Computed values

Compound  Symmetry  Method  Bulk modulus B [GPa]  measured
anti-NiAs-type chromium monohydride  -  revPBE  239  bulk modulus 248 GPa (298 K, DAC XRD compression)
potassium  #229  HSE06  4  bulk modulus 3.2 GPa (isothermal)
rubidium tetrachlorocuprate  #64  vdW-DF2  18  -
α-arsenic telluride  -  r2SCANh  17  bulk modulus 24 GPa (powder, high-pressure X-ray diffraction)